Compound  Space group  Case  Functional  Result  lab value
tantalum(V) oxide  #25  biaxially strained by -2% in the (001) plane  PET-MAD-S 1.6 (machine-learned potential)  volume per atom 12.1 Å3/atom  unstrained Ta2O5 (Pmmm): volume 12.73 Å³/atom (diffraction)
manganese aluminum  #221  +4.5% [110]/[001] shear strain  GGA-PBE  magnetic moment per atom 0.92 Bohr magnetons per atom  -
C4 Hf3 Ti3  #156  P = 16 GPa  TPSS  average DOS within approximately ±0.2 eV of the Fermi level 0.394 states/eV per atom  -
PtPd2Ni3Si3  Amm2  +0.8% biaxial strain in the (010) plane  PET-OMAD-S (machine-learned potential)  volume per atom 12.4 Å3/atom  -